At the DFT-r2SCAN level, HfTi2Nb4Mo [R3m] shows a volume of 17.8 Å3/atom.
According to DFT-r2SCAN, ScAsS [P-3m1] has a net magnetic moment μ of 0.00 μB/atom.
At the r2SCAN+U level, Fe4O5 [No. 4] shows a net magnetic moment μ of 0.00 μB/atom.
At the DFT-r2SCAN level, HBO2 [No. 4] shows a bulk elastic modulus of 80 GPa.
At the DFT-r2SCAN level, the (201) surface plane of HoCoSn [No. 62] shows a work function φ of 3.81 eV.
At the DFT-HSE06 level, ScNbO4 [No. 4] shows a net magnetic moment μ of 0.00 μB/atom.
According to DFT-r2SCAN, CuGe2O5 [No. 51] has a shear modulus G of 29 GPa and a Young's modulus (Y) of 73 GPa.
According to r2SCAN+rVV10, BaY5P4 [P-3m1] has a ΔE_f of -1.47 eV/atom.
At the Boltzmann equation in PET-MAD, on a structure that the potential relaxed and DFT didn't level, GeO2 [No. 136] (temperature: 300) shows a mean lattice thermal conductivity κ_L at 300 K (BTE, machine learning potential) of 44.24 W/(m K), a highest principal lattice thermal conductivity at 300 K from the Peierls–Boltzmann equation with a machine-learned force field of 58.41 W/(m K), a phonon thermal conductivity κ_ph in the direction where it is lowest, from the Boltzmann equation with an ML potential at 300 K of 37.16 W/(m K), a ratio of κ_L along the most conductive direction to that along the least conductive at 300 K (Boltzmann transport, ML interatomic potential) of 1.57, an average lattice thermal conductivity without isotope scattering at 300 K from the Boltzmann transport equation with a machine-learned interatomic potential of 46.68 W/(m K) and an average phonon linewidth-to-frequency ratio at 300 K from the Boltzmann transport equation with a machine-learned interatomic potential of 0.87 %. As measured, GeO2 (P42/mnm) has a thermal conductivity of 52.9 W/(m K) (film, 1100 nm, along c, 300 K, time-domain thermoreflectance).
According to DFT-r2SCAN, Ca12N [No. 164] has an electrical resistivity of a square nanowire 8 nm wide at 300 K (r2SCAN) of 30.0 μΩ-cm and a density × phonon-limited electrical resistivity at 300 K of 40.0 μΩ cm g/cm³.
According to DFT-PBEsol, the (001) surface plane of Nb5TcNi2B6 [No. 8] (no spin) has a surface energy of 3.37 J/m2.
At the DFT-HSE06 level, CsSnBi [No. 44] shows a theoretical min. direct gap of 1.16 eV and a theoretical SOC-corrected band gap of 1.04 eV.
At the DFT-r2SCAN level, TlCuHfSe3 [No. 63] (temperature: 600, carriers: electrons, doping: 19) shows an n-type power factor anisotropy at 600 K (AMSET, best-axis peak over worst-axis value at the same doping) of 30.0, a maximum n-type thermoelectric figure of merit at 600 K for an assumed κ_L of 0.65, an electron DP constant of 1.2 eV and an electronic contribution to the dielectric constant as entered in AMSET of 10.8.
According to r2SCAN+U, NaNiIO6 [No. 149] has a wavenumber of the strongest IR band of 527 1/cm, an integrated intensity of the strongest infrared band of 2542 km/mol per formula unit, a total integrated infrared absorption intensity per unit volume of 37.27 km/mol per Å³, a fraction of the total IR intensity in the strongest line of 62 % and a highest zone-centre vibrational wavenumber excluding the longitudinal-optical (LO) shift of 716 1/cm.
According to strained cells' levels (r2SCAN, without spin-orbit coupling), Ca2BiVO6 [No. 36] has an electron DP constant of 1.6 eV.
According to DFT-r2SCAN, KBaSnNbO6 [No. 216] has a shear modulus G of 108 GPa and a Young's modulus (Y) of 268 GPa.
At the r2SCAN+rVV10 level, ZnIn2Te4 [I-4] shows a net magnetic moment μ of 0.00 μB/atom.
At the r2SCANh level, GaS [No. 166] shows a theoretical min. direct gap of 2.78 eV, a mass per unit volume of 3.73 g/cm^3 and an energy relative to competing phases of 5 meV per atom. In experiments on GaS (3-layer polytype, R-3m), the band gap is 2.55 eV (film, room-temperature photoluminescence). In experiments on GaS (P63/mmc), the density is 3.864 g/cm³.
According to DFT-r2SCAN, Tb4YN3 [No. 166] has a mass per unit volume of 8.11 g/cm^3 and a DOS at E_F of 0.217 per eV per atom.
At the an index that was given by hand level, Ru2TiSb [No. 139] (gap: HSE06) (remark: with an index that was given by hand) shows a mask ΔBF between two pitches of 14.5 nm, a contrast for dense lines and spaces on the mask of 92.3 %, an index of refraction of the film at 193 nm of 0.90 and an extinction coefficient k of the film at 193 nm of 2.17.
According to rev-vdW-DF2, BiAuS2 [P3m1] has a ΔE_f of -0.12 eV/atom.
At the DFT-r2SCAN level, GeOS [No. 24] shows a bulk elastic modulus of 29 GPa.
At the Meep, on r2SCAN+rVV10 with the gap of HSE06 level, AlTeBr [No. 58] shows a wire-grid extinction ratio (ER) at λ = 193 nm of 26.4 dB and a transmission of the wire grid at 193 nm of 28 %.
According to DFT-r2SCAN, Ag6GeO4(SO4) [I41/amd] has a net magnetic moment μ of 0.00 μB/atom.